First-principles data

Calculations on CsLiHgSe2 in I-4m2 with HSE06 yield a calculated band-gap energy of 1.77 eV.
Calculations on Ca2Y2S5 in P4/m, no. 83 with r2SCAN+rVV10 yield a calculated band-gap energy of 1.51 eV.
With HSE06, we obtain for Ge2SiSe3 in Cm a calculated band-gap energy of 0.39 eV.
With r²SCAN, we obtain for Sc2CrGa3 in P63/mmc, no. 194 a calculated band-gap energy of 0.00 eV.
Calculations on RbPO3 in P21/c, no. 14 with DD-r2SCANH with spin-orbit coupling yield a calculated band-gap energy of 9.93 eV.
Calculations on GeSbO3Br in R3m, no. 160 with r2SCAN+rVV10 yield a calculated band-gap energy of 4.14 eV.
Calculations on Pb2Mg5Se7 in C2/m with HSE06 yield a calculated band-gap energy of 2.36 eV.
Calculations on Nb2SeI6 in P-1, no. 2 with HSE06 yield a calculated band-gap energy of 1.00 eV.
Calculations on BaAg2S2 in P-3m1, no. 164 with HSE06 yield a calculated band-gap energy of 1.96 eV.
With PBE, we obtain for Ti2W3SiC4 in P63/mmc, no. 194 (spin-paired calculation) a calculated band-gap energy of 0.00 eV.
With GW (G0W0@r2SCAN), we obtain for AlNbO4 in P-421m, no. 113 a calculated band-gap energy of 4.13 eV.
With r2SCAN+rVV10, we obtain for Tl2CuTaSe4 in Fddd a calculated band-gap energy of 1.66 eV.
Calculations on NaReN2 in P63/mmc with HSE06 yield a calculated band-gap energy of 0.70 eV.
Calculations on CaMgRhH5 in P4/nmm with DD-r2SCANH with spin-orbit coupling yield a calculated band-gap energy of 1.31 eV.
Calculations on Cu2PtCl6 in C2/m, no. 12 with HSE06 yield a calculated band-gap energy of 1.16 eV.
With r²SCAN, we obtain for GdLuGe in Pnma, no. 62 a calculated band-gap energy of 0.00 eV.
With r²SCAN, we obtain for NiPt2Zn in P4/mmm a calculated band-gap energy of 0.00 eV.
Calculations on Ba4Nb2O9 in P-3m1, no. 164 with HSE06 yield a calculated band-gap energy of 4.54 eV.
With r²SCAN, we obtain for Sr2CaAg2 in P4/mbm, no. 127 a calculated band-gap energy of 0.00 eV.
Calculations on MgAl2Te4 in I-4, no. 82 with HSE06 with spin-orbit coupling yield a calculated band-gap energy of 2.65 eV.
Calculations on RbClO3 in R3m, no. 160 with r2SCAN0 yield a calculated band-gap energy of 8.15 eV.
Calculations on Rb2LiGaF6 in Fm-3m with PBE yield a calculated band-gap energy of 6.02 eV.
With r2SCAN+rVV10, we obtain for SrCd2I6 in P-3m1 a calculated band-gap energy of 2.88 eV.
Calculations on BaLuFe4O7 in P1, no. 1 with r2SCAN+U yield a calculated band-gap energy of 1.27 eV.
As measured, PbWO4 (I41/a) has an optical gap of 4.3 eV (exciton peak from polarized reflectivity). With r²SCAN, we obtain for PbWO4 in I41/amd, no. 141 a calculated band-gap energy of 4.04 eV.
Calculations on NaNbF6 in Fm-3m, no. 225 with HSE06 yield a calculated band-gap energy of 7.78 eV.
Calculations on Co19O20 in P-1, no. 2 with r2SCAN+U yield a calculated band-gap energy of 1.13 eV.
With HSE06, we obtain for Ca4AlAsS4 in P3m1 a calculated band-gap energy of 2.57 eV.
Calculations on α-LiAlGeO4 (start: r²SCAN) with GW (G0W0@r2SCAN) yield a calculated band-gap energy of 7.45 eV.
With r2SCAN+U+rVV10, we obtain for NaMnF4 in C2/c, no. 15 a calculated band-gap energy of 2.82 eV.
Calculations on RbAuI2 in I-42m, no. 121 with HSE06 yield a calculated band-gap energy of 3.25 eV.
With HSE06, we obtain for SrSiF6 in R-3m, no. 166 a calculated band-gap energy of 10.07 eV.